Task: estimate the r2SCAN result for orthorhombic Ni3InAs [Pmmn].
Answer: mean Bader basin volume V_Bader of Ni 11.6 Å3, mean Bader basin volume V_Bader of In 18.3 Å3 and mean Bader basin volume V_Bader of As 15.4 Å3

Task: estimate the r2SCAN result for rhombohedral Sr2Ti7O16 [R-3].
Answer: average Bader charge of Sr 1.60 e, average Bader charge of Ti 2.35 e and average Bader charge of O -1.23 e

Q: What does r2SCAN+rVV10 give for RbKNaAs [P-3m1]?
A: The mean Bader basin volume V_Bader of Rb is 32.1 Å3, the mean Bader basin volume V_Bader of K is 24.8 Å3, the mean Bader basin volume V_Bader of Na is 13.7 Å3 and the mean Bader basin volume V_Bader of As is 62.8 Å3.

Task: estimate the r2SCAN result for Cs8Ga11Cl [R-3c].
Answer: VB1–VB2 splitting 0.00 eV

Task: estimate the r2SCAN+rVV10 result for tetragonal Ba2MgPt3Sb4 [P-4m2].
Answer: per-atom electron population of the occupied Ba(5p) states 6.0, occupied Ba 5p band centre relative to EF -13.60 eV, per-atom electron population of the occupied Pt(5d) states 9.2, occupied Pt 5d band centre relative to EF -3.38 eV, per-atom electron population of the occupied Sb(5s) states 1.7 and occupied Sb 5s band centre relative to EF -9.72 eV

Q: What does r2SCAN+rVV10 give for BaAgTeCl [P4/nmm]?
A: The volume is 28.6 A^3/atom.

Task: estimate the r2SCAN shifted to the HSE06 gap result for trigonal KCaAlH6 [P312].
Answer: real part of the refractive index at 589 nm with the electric field perpendicular to c 1.72 and refractive index at 589 nm for light polarized along c 1.68

Q: What does r2SCAN+U give for PbNiSi2O6 [C2/c]?
A: The conduction-band density-of-states effective mass is 12 m_e, the effective density of states at the conduction band edge at 300 K is 1e+21 cm⁻³, the CB1–CB2 separation within the CBM spin channel is 0.00 eV, the mh* is 1.8 m_e, the density of states effective mass of holes is 3.1 m_e and the effective density of states in the valence band at 300 K is 1.4e+20 cm⁻³.

Task: estimate the r2SCAN result for tetragonal HoTiGe [P4/nmm] (remark: 4f levels left out).
Answer: calculated band-gap energy 0.00 eV

Task: estimate the r2SCAN result for tetragonal Ba2Pt3AuGe4 [P-4m2].
Answer: average Bader charge of Ba 1.30 e, average Bader charge of Pt -1.00 e, average Bader charge of Au -0.63 e and average Bader charge of Ge 0.26 e

Q: What does r2SCAN give for tetragonal Ag4As [I4/m]?
A: The unscreened free-electron (Drude) plasma energy is 4.88 eV, the minimum Drude plasma frequency over polarization directions is 4.21 eV, the quasi-static Q_LSPR (−ε1/ε2) at 633 nm is 0.27, the solar absorptance of an opaque sample is 38 %, the visible light transmission (VLT) through a 10 nm film is 23 % and the spectral extent of optical hyperbolicity is 0.00 eV.

Q: What does r2SCAN+rVV10 give for monoclinic Ca2YAgSe4 [P2/m]?
A: The compression modulus is 61 GPa.

Q: What does r2SCAN+rVV10 give for triclinic C13H14N6O3 [P-1]?
A: The volume is 10.0 A^3/atom.

Q: What does r2SCAN give for Th4Si3S [I4/mmm]?
A: The per-atom electron population of the occupied S(3p) states is 4.5 and the occupied S 3p band centre relative to EF is -4.80 eV.

Task: estimate the r2SCAN+rVV10 result for orthorhombic SbI2Cl [Imm2].
Answer: per-atom electron population of the occupied Sb(5s) states 1.9, VBM-referenced center of mass of the occupied Sb 5s partial DOS -8.11 eV, per-atom electron population of the occupied Sb(5p) states 2.3, per-atom electron population of the occupied I(5p) states 5.2, VBM-referenced center of mass of the occupied I 5p partial DOS -1.66 eV and per-atom electron population of the occupied Cl(3p) states 5.4

Task: estimate the r2SCAN+rVV10 result for Rb2Ce2CdSe6 [C2/m].
Answer: conduction-band density-of-states effective mass 26 m_e, effective density of states at the conduction band edge at 300 K 3.3e+21 cm⁻³, energy offset of the second conduction band from the first 0.00 eV, mh* 3.5 m_e, density of states effective mass of holes 6.8 m_e and effective density of states in the valence band at 300 K 4.5e+20 cm⁻³

Q: What does r2SCAN+rVV10 give for triclinic C6H18AsO6P3S6 [P-1]?
A: The average Bader charge of C is 0.41 e, the average Bader charge of H is 0.06 e, the average Bader charge of As is 1.00 e, the average Bader charge of P is 2.84 e, the average Bader charge of O is -1.36 e and the average Bader charge of S is -0.83 e.

Q: What does r2SCAN+rVV10 give for rhombohedral Ba10N5IBr4 [R-3m]?
A: The Vzz at the I nucleus is 14.8 ×10²¹ V/m², the I-site field-gradient asymmetry parameter is 0.00, the magnitude of the I quadrupole coupling constant is 246 MHz and the highest pure quadrupole resonance frequency of iodine is 73.8 MHz.

Task: estimate the r2SCAN result for rhombohedral Ta6Al7 [R-3m].
Answer: CIELAB lightness L* 79, color coordinate a* 0.00, b* (CIELAB color) 2 and C* value in CIELAB color space 2

Task: estimate the r2SCAN+rVV10 result for monoclinic Cs3Rb2NaBr6 [C2/m].
Answer: per-atom electron population of the occupied Cs(5p) states 6.0, VBM-referenced center of mass of the occupied Cs 5p partial DOS -6.43 eV, per-atom electron population of the occupied Rb(4p) states 6.0, VBM-referenced center of mass of the occupied Rb 4p partial DOS -8.70 eV, per-atom electron population of the occupied Br(4p) states 5.8 and VBM-referenced center of mass of the occupied Br 4p partial DOS -0.41 eV

Task: estimate the r2SCAN+rVV10 result for tetragonal Sr2Sc2Sb2S [I4/mmm].
Answer: Vzz at the S nucleus 2.11 ×10²¹ V/m², S-site field-gradient asymmetry parameter 0.00, magnitude of the S quadrupole coupling constant 3.54 MHz and highest pure quadrupole resonance frequency of sulfur 1.77 MHz

Task: estimate the HSE06 result for tetragonal CsMgSb [P4/nmm].
Answer: calculated band-gap energy 1.34 eV

Task: estimate the r2SCAN+U result for Li2CdUCl8 [P2/m].
Answer: local magnetic moment on U 1.88 Bohr magnetons

Task: estimate the r2SCAN+rVV10 shifted to the HSE06 gap result for monoclinic C14H16CdCl4N2 [P21/c].
Answer: refractive index (589 nm, nearly ⊥ ab plane) 1.72, refractive index at 589 nm for light polarized along b 1.73 and principal refractive index at 589 nm (3° from a) 2.21

Task: estimate the r2SCAN result for Ti5Si2As2 [Cmce].
Answer: ε2^inter(3 eV) 14 and ε2^inter(5 eV) 11

Task: estimate the r2SCAN+rVV10 result for orthorhombic FrLiCu2Cl4 [I222].
Answer: minimum copper–chlorine bond distance d_min 2.12 Å, minimum lithium–chlorine bond distance d_min 2.37 Å and minimum francium–chlorine bond distance d_min 3.53 Å

Q: What does r2SCAN give for triclinic CuTeF6 [P-1]?
A: The hydrostatic pressure coefficient of the energy gap is 151 meV/GPa, the calculated bandgap volume deformation potential αV is -1.70 eV, the calculated V(∂Eg^dir/∂V) is -1.24 eV, the d ln M/d ln V is -0.27 and the bulk modulus is 11.3 GPa.

Task: estimate the r2SCAN+rVV10 result for triclinic C27H29NO6S [P1].
Answer: electron mass parallel to the a-axis 2.4 m_e

Q: What does r2SCAN+rVV10 give for monoclinic Ce3Al2I2 [C2/m]?
A: The volume is 31.4 A^3/atom.
When it is measured, the volume is 31.06 Å³/atom (293 K, diffraction).

Task: estimate the r2SCAN result for NpGa3 [Pm-3m].
Answer: per-atom electron population of the occupied Ga(4p) states 1.7 and occupied Ga 4p band centre relative to EF -2.93 eV

Task: estimate the r2SCAN+rVV10 result for orthorhombic Sr2SnTeSe5 [Cmc21].
Answer: average Bader charge of Sr 1.55 e, average Bader charge of Sn 1.06 e, average Bader charge of Te 0.51 e and average Bader charge of Se -0.93 e

Task: estimate the r2SCAN result for tetragonal ScMgIr4Ga2 [P4/mmm].
Answer: per-atom electron population of the occupied Sc(3d) states 1.9, occupied Sc 3d band centre relative to EF -3.01 eV, per-atom electron population of the occupied Ir(5d) states 8.2, occupied Ir 5d band centre relative to EF -2.76 eV, per-atom electron population of the occupied Ga(4s) states 1.2 and occupied Ga 4s band centre relative to EF -7.70 eV